First-principles data

Task: estimate the HSE12 result for KGdTe2(10-10) (R-3m) (7.7 Å thick).
Answer: net magnetization 1.75 μB per atom

Task: estimate the DFT (PBEsol) result for Mg3Tb(110) (Fm-3m) (5.1 Å thick) (remark: doubtful).
Answer: density of states N(E) averaged over approximately EF ± 0.2 eV 2.624 states/eV per atom

Task: estimate the DFT (r2SCAN) result for a neutral Mn antisite on the Y site in Y2MnNiO6 (yttrium manganese nickel oxide) (#12) (40-atom simulation cell).
Answer: theoretical largest eigenvalue gap in the neighborhood of the Fermi level 1.274 eV and theoretical HOMO-LUMO energy gap ΔEHL 1.274 eV
Experimentally, undoped Y2MnNiO6 (monoclinic B-site ordered double perovskite, P21/c) has a band gap of 1.68 eV (ceramic, UV-visible absorption).

Task: estimate the vdW-DF3-opt2 result for neutral antisite scandium on the zirconium sublattice (ScZr) in Sc2ZrPd (P4/mmm) (32-atom supercell).
Answer: density of states N(E) averaged over approximately EF ± 0.4 eV 1.127 states/eV per atom

Task: estimate the DFT (PBEsol) result for Se substituting for As (next to 4 In) in In7GaP4As4 (Pmm2) (1 in 8) (remark: doubtful).
Answer: substitutional energy -0.31 eV

Task: estimate the DFT (PBEsol) result for Mo3PdSe8 (R-3).
Answer: net magnetization 0.30 μB per atom

Task: estimate the DFT (PBEsol) result for ScPtAgIn (F-43m).
Answer: C44 68.96 GPa and Poisson's ratio (Voigt–Reuss–Hill average) 0.377

Q: What does rVV10 give for a neutral selenium monovacancy (VSe) (next to 3 Zr) in LiZrMn2Se6 (P-3m1) (relative to the pure elements, supercell of 30 atoms)?
A: The formation energy E_f is 2.90 eV.

Q: What does DFT (PBEsol) give for the (001) surface of CoPd2 (Immm) (4.0 Å film)?
A: The density of states N(E) averaged over approximately EF ± 0.2 eV is 1.602 states/eV per atom, the spin polarization near the Fermi level is -77.78 % and the highest spin moment of any atom is 2.059 μ_B.

Q: What does hybrid DFT (HSE06) give for neutral antisite germanium on the sulfur sublattice (GeS) (site 7 of 9) in Sn8Ge2S9Se (P1) (40-atom supercell)?
A: The theoretical HOMO-LUMO energy gap ΔEHL is 0.000 eV.

Q: What does HSE06+D3 give for a two-dimensional (2D) nanosheet of Hf3S3Se2Te (R3) (layer number N = 1)?
A: The mean nearest-neighbour distance is 2.601 angstrom, the out-of-plane distance between the outermost atoms is 3.246 angstrom and the a is 6.435 angstrom.

Q: What does DFT (LDA) give for germanium ditelluride(110) (I-42d) (6.2 Å thick) (remark: doubtful: it includes the strain energy of another functional's geometry)?
A: The surface energy is 0.31 J m⁻².

Task: estimate the DFT (PBEsol) result for HfMnIrRh (F-43m).
Answer: volume per atom 15.3 Å3/atom

Q: What does HISS give for the (001) surface of CuPSe (Pnma) (5.4 Å film) (remark: doubtful: it includes the strain energy of another functional's geometry)?
A: The surface energy is 1.07 J m⁻².

Task: estimate the HSE12s result for L12 VPt3.
Answer: density of states N(E) averaged over approximately EF ± 0.4 eV 0.417 states/eV per atom, spin polarization near the Fermi level 27.39 % and highest spin moment of any atom 1.961 μ_B
Experiment gives VPt3 (phase not stated) an ordered moment of 1 μB (for V, 1.7 K, atomically ordered).

Task: estimate the SCAN+rVV10 result for Mg2Ag3In (P-3m1) (remark: doubtful: it includes the strain energy of another functional's geometry).
Answer: formation enthalpy -0.22 eV per atom

Task: estimate the hybrid DFT (HSE06) result for NbRu5Al4(110) (P4/mmm) (8.6 Å thick) (remark: doubtful: it includes the strain energy of another functional's geometry).
Answer: surface energy 2.58 J m⁻²

Task: estimate the DFT (PBEsol) result for Ag2TeS2Se(010) (Cmc21) (8.4 Å thick).
Answer: surface energy 0.11 J m⁻²

Task: estimate the PET-OMAD-S (machine-learned potential) result for InBi (I4/m).
Answer: formation enthalpy 0.01 eV per atom

Q: What does DFT (LDA) give for a (001) surface slab of RbTiSe2 (thickness: approx. 8 Å, indexing: ordered cell, substitution: S for outermost Se) (remark: doubtful: the gap is so narrow that the bands may be crossed or inverted)?
A: The theoretical band gap is 0.11 eV.

Task: estimate the optB86b-vdW result for HfZrCoSi2(100) (I-4m2) (7.6 Å thick).
Answer: work function 4.34 eV

Q: What does r2SCAN+D3(BJ)-ATM give for Ti2SiN (P63/mmc)?
A: The density of states N(E) averaged over approximately EF ± 0.4 eV is 0.391 states/eV per atom.

Task: estimate the DFT (LDA) result for a neutral Ga vacancy in VZn2Ga (P4/mmm) (32-atom cell).
Answer: density of states N(E) averaged over approximately EF ± 0.4 eV 0.453 states/eV per atom

Task: estimate the HSE03 result for Fe5PtPd3Ni(110) (P4mm) (5.6 Å thick) (remark: doubtful: it includes the strain energy of another functional's geometry).
Answer: surface energy 1.66 J m⁻²

Task: estimate the PBEsol+DMFT result for CrSeI (P21/m).
Answer: highest long-lived on-site d-electron moment in the paramagnetic (PM) phase 3.293 μ_B and maximum equal-time d-shell moment 3.493 μ_B

Q: What does MVS give for a substitutional phosphorus impurity at the silicon site (PSi) in copper metasilicate (Pmma) (with 25% phosphorus) (remark: not the ground state)?
A: The total spin moment per cell is 3 μ_B and the highest spin moment of any atom is 0.537 μ_B.

Q: What does HSE03 give for Zr4FeCu3(110) (P4/mmm) (11.3 Å thick) (remark: doubtful: it includes the strain energy of another functional's geometry)?
A: The surface energy is 1.70 J m⁻².

Q: What does HISS give for Mg4HfAg5(110) (P4/mmm) (9.0 Å thick) (remark: doubtful: it includes the strain energy of another functional's geometry)?
A: The surface energy is 1.08 J m⁻².

Q: What does DFT (r2SCAN) give for a neutral V vacancy in VS (P-6m2) (36-atom cell)?
A: The density of states N(E) averaged over approximately EF ± 0.4 eV is 0.657 states/eV per atom.

Task: estimate the DFT (PBEsol) result for a substitutional mercury impurity at the zinc site (HgZn) (next to 8 Hf, 1 Pt and 5 Zn) in Hf5PtZn4 (P4/mmm) (1-in-16 replacement).
Answer: density of states N(E) averaged over approximately EF ± 0.4 eV 0.591 states/eV per atom

Task: estimate the r2SCAN+SOC result for Sc2NbSi2 (P4/mbm).
Answer: density of states N(E) averaged over approximately EF ± 0.2 eV 0.726 states/eV per atom

Q: What does HISS give for bismuth oxyselenide(001) (C2/c) (11.5 Å thick)?
A: The theoretical lowest direct band-gap energy E_dir is 2.936 eV.